Calculated properties

| Formula | Space group | System | experiment | Method | Remark | Result |
|---|---|---|---|---|---|---|
| rhombohedral KCd2Ge2As3 | R-3m, rhombohedral | - | - | MACE-MPA-0 (machine-learned potential) | without LO-TO splitting | highest zone-center phonon 177 cm⁻¹ |
| orthorhombic Ta3W13 | Amm2, orthorhombic | -2% axial strain in the [010] direction | - | EAM (force field) | - | volume 16.0 Å³ per atom |
| CeS2 | P4/nmm | - | CeS2 (Pnma): volume = 22.42 Å³/atom (diffraction) | r2SCAN meta-GGA | - | volume 21.3 Å³ per atom |
| triclinic C16H11ClO | P1, triclinic | (001)-plane biaxial strain: -0.5% | - | r2SCAN+D3(BJ) | - | calculated smallest direct gap 2.372 eV |
| R-phase BiFeO3 | - | [1-100], [0001] shear strain component = +4.5% | unstrained BiFeO3 (rhombohedrally distorted perovskite, R3c): ordered moment = 4.11 μB (single crystal, for Fe) | DFT-LDA | - | largest spin moment on one atom 3.829 μB |
| CsCl-type CaO | - | external pressure of 4 GPa | CaO (rock-salt, Fm-3m) at ambient pressure: band gap = 7.09 eV | WC | - | calculated band gap 2.69 eV |
| tetragonal Ru2NiSi2 | I4mm, tetragonal | - | - | RPA@r2SCAN | - | formation energy -0.38 eV per atom |
| monoclinic PdFe6 | C2/m, monoclinic | - | - | DFT (PBEsol) | - | magnetic moment 2.28 μB per atom |
| delafossite LaCuO2 | - | - | - | r2SCAN+D4 | - | electron effective mass 0.74 electron masses |
| LaCuO3 | Pm-3m | at 8 GPa | LaCuO3 (P4/mmm) at ambient pressure: volume = 11.59 Å³/atom (diffraction) | DFT (PBEsol) | - | volume 10.7 Å³ per atom |
| cubic ZnN2O6 | Pa-3, cubic | -2.4% axial strain in the [110] direction | - | HSE06@PBE | - | calculated band gap 5.48 eV |
| hexagonal KScTe2 | P6_3/mmc, hexagonal | - | - | HSE06 hybrid DFT | - | volume 32.6 Å³ per atom |
| rhombohedral La2PbI2 | R-3m, rhombohedral | (001)-plane biaxial strain: -0.5% | - | r2SCAN+rVV10 | doubtful | electron effective mass 0.35 electron masses |
| In7NAs6 | R3m | +1.6% biaxial strain in the (0001) plane, other dimensions held | - | HSE06 hybrid DFT | - | calculated band gap 0.00 eV |
| orthorhombic Rh4AgCu | Amm2, orthorhombic | - | - | HISS | - | density of states within about 0.2 eV of the Fermi level 0.644 states/eV per atom |
| InSeCl7 | P1 | - | - | PET-MAD-S 1.6+D3(BJ) (machine-learned potential) | - | formation energy -0.89 eV per atom |
| rhombohedral Sb2B2N3P | R3m, rhombohedral | - | - | r2SCAN+rVV10 | - | density 5.767 g/cm³; mean distance to the nearest neighbour 1.870 Å; lattice constant a 2.858 Å; lattice constant c 41.30 Å; mean distance from the Sb site to its first shell of neighbours 2.151 Å |
| cubic W3Sn | Pm-3n, cubic | - | - | MACE-MPA-0 (machine-learned potential) | - | bulk modulus 334 GPa |
| tetragonal SrNiMnGe2 | I-4m2, tetragonal | - | - | vdW-DF | - | density of states within about 0.2 eV of the Fermi level 0.622 states/eV per atom; spin polarisation near the Fermi level 11.73 %; largest spin moment on one atom 2.827 μB |
| trigonal GeSi5 | P-3m1, trigonal | +2% axial strain in the [0001] direction | - | DFT (PBEsol) | - | volume 20.8 Å³ per atom |
| TiRhCoGa | F-43m | - | - | PET-OMat-S (machine-learned potential) | - | elastic Debye temperature 365.4 K |
| hexagonal Zr4C2PSe | P-6m2, hexagonal | - | - | MACE-MPA-0 (machine-learned potential) | - | shear modulus (Hill average) 97.21 GPa; Young's modulus (Hill average) 242.3 GPa; elastic constant C11 272.1 GPa; elastic constant C12 83.94 GPa; elastic constant C13 108.5 GPa; elastic constant C33 289.1 GPa |
| trigonal VSn2Pt2S10 | P-3m1, trigonal | with the lattice vectors of VSn2Pt2Se10 | - | PBEsol+DMFT | - | largest lasting moment of a d shell in the paramagnet 1.998 μB; largest instantaneous moment of a d shell 2.511 μB; mass enhancement of the quasiparticles 2.704 |
| monoclinic SiIBr2 | C2/m, monoclinic | - | - | rev-vdW-DF2 | - | calculated band gap 2.99 eV |
| Li2BaSiSTeSe2 | Cm | - | - | TASK | - | calculated band gap 2.95 eV |
| tetragonal AgCuCdSiS4 | I-4, tetragonal | - | - | MS2 | - | calculated smallest direct gap 1.117 eV |
| rhombohedral Ga7N2P2Sb3 | R3m, rhombohedral | - | - | PET-OMat-S (machine-learned potential) | - | lowest optical phonon at the zone centre (negative if imaginary) 23.13 cm⁻¹ |
| Al7As4Sb3 | R3 | +2.4% uniaxial strain along [0001], other dimensions held | - | mTASK | - | hole mass (harmonic mean over directions) 0.290 m_e |
| rhombohedral ordered Mg0.6Cd0.4S | R3m, rhombohedral | - | - | HSE06 hybrid DFT | - | calculated smallest direct gap 2.742 eV |
| orthorhombic TiSiO4 | Pmmm, orthorhombic | - | - | MACE-MPA-0+D3(BJ) (machine-learned potential) | - | shear modulus (Hill average) 146.8 GPa; Young's modulus (Hill average) 366.4 GPa; Poisson's ratio (Hill average) 0.248; longitudinal speed of sound in a polycrystal 10.21 km/s; transverse speed of sound in a polycrystal 5.910 km/s; elastic Debye temperature 931.6 K |
| trigonal TiSn3SSe7 | P3m1, trigonal | external pressure of 1 GPa | - | rVV10 | - | calculated band gap 0.00 eV |
| tetragonal ordered Mg0.25Zn0.75Pt | I4/mmm, tetragonal | - | - | DFT (PBEsol) | - | reflectance at 589 nm 56.62 %; refractive index at 589 nm 2.356; extinction coefficient at 589 nm 3.235; refractive index at 193 nm 1.562; extinction coefficient at 193 nm 1.859 |